Computed values

Task: estimate the PBE result for CuO2 [Fd-3m] ((001) in-plane biaxial strain of +2%).
Answer: volume 12 Å³ per atom
When unstrained CuO2 (Fmmm) is measured, the volume is 18.93 Å³/atom (diffraction).

Task: estimate the PBE+D3(BJ) result for Sn2SSe3 [P3m1].
Answer: density 5.913 g/cm³, mean distance to the nearest neighbour 2.758 Å, lattice constant a 3.779 Å, lattice constant c 11.50 Å and mean distance from the Sn site to its 6 nearest neighbours 2.774 Å

Task: estimate the PBEsol result for V2MnSi [Fm-3m].
Answer: lattice constant a 5.770 Å, density 6.393 g/cm³ and mean distance to the nearest neighbour 2.499 Å

Task: estimate the PBE+D3(BJ) result for PbSiN2 [P3m1] ((0001) in-plane biaxial strain of -0.5%) (remark: doubtful).
Answer: electron effective mass 0.59 electron masses

Q: What does r2SCAN give for GeSiO4 [P2/c]?
A: The electron effective mass is 0.32 electron masses.

Task: estimate the PET-OMat-S (machine-learned potential) result for InAlN2 [P3m1] (-1% uniaxial strain along [0001]).
Answer: volume 13 Å³ per atom

Task: estimate the LDA result for BiSbSe2Te [R3m].
Answer: volume 28 Å³ per atom

Q: What does r2SCAN give for SnSi4C5 [I-4m2]?
A: The formation energy is -0.1 eV per atom.

Q: What does PBE+D3(BJ) give for Au2AlGaSSe3 [P3m1] (constrained to the In2AlGaSSe3 lattice)?
A: The density of states within about 0.2 eV of the Fermi level is 0.643 states/eV per atom.

Q: What does PBE give for wurtzite InP [P63mc]?
A: The calculated band gap is 0.5 eV.
In experiments on InP (P63mc), the band gap is 1.42 eV (nanostructure, 300 K, photoluminescence).

Task: estimate the PBE result for KScHf2O6 [Amm2].
Answer: hole mass (harmonic mean over directions) 1.765 m_e

Task: estimate the PBE result for Ti6Fe7Ga8Al8 [Fm-3m].
Answer: largest spin moment on one atom 1.720 μB

Task: estimate the r2SCAN result for a two-dimensional crystal of HfSn2S5Se (under an in-plane biaxial strain of +1.5%).
Answer: ionization energy 6.8 eV

Q: What does rev-vdW-DF2 give for Pb2Bi2Se5 [P-3m1] (-1% biaxial strain in the (0001) plane)?
A: The strain normal to the (0001) plane is 1.115 %.

Task: estimate the LDA result for Sn2Si3C4Ge [P3m1] ((0001) in-plane biaxial strain of -0.75%).
Answer: density of states within about 0.2 eV of the Fermi level 0.151 states/eV per atom

Q: What does SevenNet-0 (machine-learned potential) give for In2AlGaO6 [Cm] (-3% biaxial strain in the (100) plane)?
A: The energy relative to the unstrained cell is 16.71 meV/atom and the mean in-plane stress, positive in tension is -7.273 GPa.